Computed values

Cu3Al3SiSe8 (P-4) / PET-OMAD-S (machine-learned potential) (remark: without LO-TO splitting) / top optical phonon: 418 cm⁻¹
ZrIrCoAl (F-43m) / MACE-MPA-0 (machine-learned potential) (remark: without LO-TO splitting) / top optical phonon: 282 cm⁻¹
MgHg2Zn2S5 (I-4m2) / HSE06 (remark: without LO-TO splitting) / top optical phonon: 380 cm⁻¹
Ba4MgSe5 (R-3m) / PBEsol (remark: without LO-TO splitting) / top optical phonon: 234 cm⁻¹
rutile SnO2 (P42/mnm), +3% biaxial strain in the (100) plane, other dimensions held / LDA (remark: without LO-TO splitting) / top optical phonon: 675 cm⁻¹ [experimental value: unstrained SnO2 (rutile, P42/mnm): highest zone-centre phonon 777 cm⁻¹ (single crystal, B2g mode)]
Ti2Co2Ag (Immm) / PBEsol (remark: without LO-TO splitting) / top optical phonon: 311 cm⁻¹
NbTaS3Te (P3m1), at the lattice parameters of NbVS3Te / rVV10 (remark: without LO-TO splitting) / top optical phonon: 369 cm⁻¹
carbon dioxide phase I, under 2 GPa pressure / rVV10 (remark: without LO-TO splitting) / top optical phonon: 2309 cm⁻¹ [experimental value: CO2 (alpha-CO2 (cubic), Pa-3): highest zone-centre phonon 2344 cm⁻¹ (film, 65 K, infrared transmission spectroscopy)]
IrCuAl2 (P4/mmm) / PBEsol (remark: without LO-TO splitting) / top optical phonon: 398 cm⁻¹
Ba2MnZn2As2O2 (I4/mmm) / PBEsol (remark: without LO-TO splitting) / top optical phonon: 376 cm⁻¹
La3CoSn (Pm-3m), -1.6% biaxial strain in the (111) plane / PBEsol (remark: without LO-TO splitting) / top optical phonon: 143 cm⁻¹
PtSSe (C2/m), +2.4% biaxial strain in the (100) plane / rVV10 (remark: without LO-TO splitting) / top optical phonon: 298 cm⁻¹
MoPd4 (R-3m), ε_biax = +1.5% in the (0001) plane / MEAM (force field) (remark: without LO-TO splitting) / top optical phonon: 264 cm⁻¹
ScY3Ga2N6 (P3m1), on the lattice of ScIn3Ga2N6 / MACE-MPA-0+D3(BJ) (machine-learned potential) (remark: without LO-TO splitting) / top optical phonon: 682 cm⁻¹
Cd5STe4 (R3m) / r2SCAN (remark: without LO-TO splitting) / top optical phonon: 267 cm⁻¹
In3BP3Sb (P3m1), at the lattice parameters of Ga3BP3Sb / PET-OMAD-S (machine-learned potential) (remark: without LO-TO splitting) / top optical phonon: 597 cm⁻¹